ordered Hf0.6Zr0.4N (No. 166) (uniaxially strained by +1% along [1-100]) was studied in DFT-PBEsol, where its theoretical band gap equals 0.00 eV.

An isolated sheet of Sb2STe2 (under an in-plane biaxial strain of -1.2%) was studied in DFT-PBE, where its hole mass (harmonic mean over directions) equals 1.013 m_e, its energy relative to the unstrained cell equals 1.315 meV/atom and its mean in-plane stress, positive in tension equals -0.550 N/m.

ordered Mg0.4Zn0.6O (No. 44) (+1.2% equibiaxial strain in (010)) was studied in RPBE, where its theoretical band gap equals 1.60 eV. When Mg0.4Zn0.6O (alloy, wurtzite, P63mc) is measured, the optical gap is 4.35 eV (film, 298 K, approximate, excitonic absorption edge, barrier layers, optical transmittance).

Zn2VSc (No. 123) (FM) was studied in SCAN, where its theoretical band gap equals 0.00 eV.

PbWO4 (I41/amd) was studied in DFT-r2SCAN, where its energy of formation equals -2.04 eV per atom. As measured, PbWO4 (I41/a) has a formation enthalpy of -1121 kJ/mol, or -1.937 eV/atom (298 K, Kubaschewski's thermochemical tables).

Within DFT-PBEsol, InGaO3 (Cm) is found to have a density of 5.176 g/cm³, a mean distance to the nearest neighbour of 1.876 Å, a lattice constant a of 5.444 Å, a lattice constant b of 10.55 Å, a lattice constant c of 5.209 Å and a β of the conventional cell of 94.48 °.

ordered Ba0.5Ca0.5Al4 (No. 65) was studied in DFT-PBEsol (remark: without LO-TO splitting), where its top optical phonon equals 386 cm⁻¹.

Within PW91, fcc Ti (remark: doubtful: it includes the strain energy of another functional's geometry) is found to have an energy relative to the P6/mmm structure of 64.63 meV/atom.

Sn3Zr3N8 (No. 146) was studied in DFT-PBE, where its volume equals 15.9 Å³ per atom.

CdS (No. 186) was studied in DFT-PBE, where its mean electron mass equals 0.12 electron masses. When CdS (wurtzite, P63mc) is measured, the electron mass is 0.205 m_e (single crystal, exciton magneto-absorption).

Within DFT-PBEsol, Cs2SiBrI5 (I4mm) (remark: without LO-TO splitting) is found to have a top optical phonon of 311 cm⁻¹.

V2TiNbO8 (No. 44) was studied in DFT (LDA), where its energy of formation equals -2.94 eV per atom.

SnGe3O8 (Immm) (+1.6% uniaxial strain along [010], other dimensions held) was studied in PBE+D3(BJ), where its hole mass (harmonic mean over directions) equals 1.374 m_e.

Within DFT-PBEsol, CuCo2 (No. 164) (+2% equibiaxial strain in (0001)) is found to have a volume of 11.0 Å³ per atom.

Within DFT-PBE, Pb2ZrGeO6 (Amm2) (-2.4% biaxial strain in the (100) plane) is found to have an energy relative to the unstrained cell of 4.897 meV/atom and a mean in-plane stress, positive in tension of -2.476 GPa.

ordered In1.5Al0.5O3 (No. 146) (+1.6% equibiaxial strain in (0001)) was studied in revPBE, where its mean electron mass equals 0.19 electron masses.

Within DFT-PBE, Al3GaIn2P6 (No. 8) is found to have a density of 3.475 g/cm³, a mean distance to the nearest neighbour of 2.411 Å, a lattice constant a of 17.41 Å, a lattice constant b of 3.993 Å, a lattice constant c of 7.995 Å and a β of the conventional cell of 103.2 °.

Within DFT-PBE, SnAuNi2 (No. 63) (+2.4% equibiaxial strain in (001)) is found to have a theoretical band gap of 0.00 eV.

Sn2LaKSe6 (No. 123) was studied in DFT-r2SCAN, where its theoretical band gap equals 0.00 eV.

Within DFT-PBE, Al3GaIn2N6 (No. 8) (+1.5% equibiaxial strain in (001)) is found to have a volume of 12.7 Å³ per atom.

MgZnGe2Sb4 (I-4) was studied in DFT-PBEsol, where its volume equals 29.7 Å³ per atom.

A sheet of TiSn2S4Se2 was studied in DFT-PBE, where its lattice constant a equals 3.674 Å, its lattice constant b equals 19.22 Å, its mean distance to the nearest neighbour equals 2.535 Å and its height between the outermost atoms equals 3.127 Å.

IrRuCr6N2 (No. 123) (+1% equibiaxial strain in (001)) was studied in MACE-MPA-0 (machine-learned potential), where its volume equals 11.0 Å³ per atom.

Within rev-vdW-DF2, zinc-blende GaN is found to have a theoretical smallest direct gap of 1.415 eV. Measurements on it find a band gap of 3.3 eV (zincblende, 0 K).

Within DFT-PBE, TiLi2O3 (No. 15) (ε_biax = -2.4% in the (001) plane, all other strains zero) is found to have a mean distance to the nearest neighbour of 1.979 Å, a shortest distance from O to its first shell of neighbours of 1.964 Å and a longest distance from O to its first shell of neighbours of 2.255 Å.

Within DFT-PBEsol, CdCoO3 (P4/mmm) (at 4 GPa) is found to have a density of states within about 0.2 eV of the Fermi level of 0.608 states/eV per atom, a spin polarisation near the Fermi level of -73.78 % and a largest spin moment on one atom of 1.650 μB.

NiCr4P (No. 124) was studied in DFT-PBE, where its energy of formation equals -0.07 eV per atom.

Within SevenNet-0 (machine-learned potential), Mo5RuAl2 (P-4m2) (+0.8% biaxial strain in the (110) plane) is found to have an energy relative to the unstrained cell of 1.843 meV/atom and a mean in-plane stress, positive in tension of 2.421 GPa.

VGaO4 (No. 113) was studied in PBE0, where its theoretical smallest direct gap equals 2.888 eV.

Within DFT-PBEsol, NiPdPtCo (No. 6) (-1% equibiaxial strain in (001)) is found to have a longest distance from Ni to its first shell of neighbours of 2.701 Å and a strain normal to the (001) plane of 1.195 %.

ordered Ta0.25Nb0.75N (No. 25) (uniaxially strained by -3% along [010]) was studied in HSE06@PBE, where its theoretical smallest direct gap equals 1.122 eV.

NbZrBa2O6 (No. 123) was studied in DFT-r2SCAN, where its theoretical band gap equals 0.00 eV.